* Ni5P4 in P63mc: r²SCAN average volume per atom 12 Å3/atom; vs observed: volume 12.20 Å³/atom (293 K, diffraction)
* Sr3CuZn3 in C2/m: r²SCAN average volume per atom 27 Å3/atom